At the r2SCAN+U level, K3WO5 (Pnma) shows a calculated least direct gap of 2.00 eV.
According to HSE06, Ra3(AsO4)2 (P-3) has a calculated least direct gap of 5.27 eV and a calculated band gap with spin-orbit coupling of 5.22 eV.
At the HSE06 level, Ca₂BaH₅F (#189) shows a calculated least direct gap of 4.33 eV and a calculated band gap with spin-orbit coupling of 4.18 eV.
At the HSE06 level, W₂ZrSrBa₂O₅N₄ (#9) shows a calculated least direct gap of 3.26 eV and a calculated band gap with spin-orbit coupling of 1.86 eV.
According to HSE06, ZnAgF₇ (#74) has a calculated least direct gap of 1.59 eV and a calculated band gap with spin-orbit coupling of 1.47 eV.
According to HSE06, Si₄O₁₃P₂ (#1) has a calculated least direct gap of 7.33 eV.
At the HSE06 level, Si₃C₃H₄ (#44) shows a calculated least direct gap of 3.51 eV.
According to HSE06, V₂CrAlO₆ (#146) has a calculated least direct gap of 2.59 eV and an energy above competing phases of 26 meV/atom.
At the HSE06 level, HfCs₂SBr₄ (#123) shows a calculated least direct gap of 3.41 eV and a calculated band gap with spin-orbit coupling of 3.35 eV.
At the HSE06 level, TeSe₃ (#152) shows a calculated least direct gap of 1.37 eV.
According to HSE06, Ti₃Sr₂KON₅ (#129) has a calculated least direct gap of 1.76 eV.
According to HSE06, MoNdN₃ (#161) (remark: 4f levels left out) has a calculated least direct gap of 2.32 eV.
At the HSE06 level, GdKI₄ (#2) shows a calculated least direct gap of 3.61 eV.
When SnMg2O4 (spinel, Fd-3m) is measured, the density is 4.864 g/cm³ (X-ray density). According to HSE06, inverse spinel SnMg₂O₄ (#74) has a calculated least direct gap of 4.53 eV, a calculated band gap with spin-orbit coupling of 4.53 eV, a density of 4.77 g/cm³ and an energy above competing phases of 10 meV/atom.
According to HSEsol, ordered SrSn₀.₅Si₀.₅N₂ (#4) has a calculated least direct gap of 3.79 eV, a density of 5.43 g/cm³ and an energy above competing phases of 43 meV/atom.
At the HSE06 level, ordered InSb₀.₂₅P₀.₇₅ (#121) shows a calculated least direct gap of 0.95 eV and a calculated band gap with spin-orbit coupling of 0.85 eV.
According to HSE06, ordered Na₀.₅Li₁.₅Mo₃Se₄ (#148) has a calculated least direct gap of 2.10 eV and a calculated band gap with spin-orbit coupling of 2.03 eV.
According to HSE06, Mg6SbAsN2 (P4/mmm) has a calculated least direct gap of 1.88 eV.
At the HSE06 level, CaBa₂B₂N₄ (#12) shows a calculated least direct gap of 3.28 eV and a calculated band gap with spin-orbit coupling of 3.26 eV.
At the HSE06+D3 level, Al₂GeSe₄ (#166) shows a calculated least direct gap of 2.11 eV, a calculated band gap with spin-orbit coupling of 1.56 eV, a density of 4.44 g/cm³ and an energy above competing phases of 103 meV/atom.
In experiments on MnSrO3 (4H hexagonal perovskite, P63/mmc), the band gap is 2.5 eV (film, UV-Vis transmission). According to HSE06, MnSrO₃ (#62) has a calculated least direct gap of 4.19 eV.
According to HSE06, ordered Mg₀.₅Zn₀.₅F₂ (#65) has a calculated least direct gap of 7.62 eV.
At the HSE06 level, Cs(H2S)(SeH) (P21/m) shows a calculated least direct gap of 3.93 eV, a calculated band gap with spin-orbit coupling of 3.83 eV, a density of 2.62 g/cm³ and an energy above competing phases of 9 meV/atom.
As measured, Al0.5In0.5N (alloy, wurtzite, P63mc) has an optical gap of 2.56 eV (film, sputtered on sapphire, degenerate n-type 10^20-10^21 cm-3, Burstein-Moss shifted). According to HSE06, InAlN2 (Pna21) has a calculated least direct gap of 2.78 eV.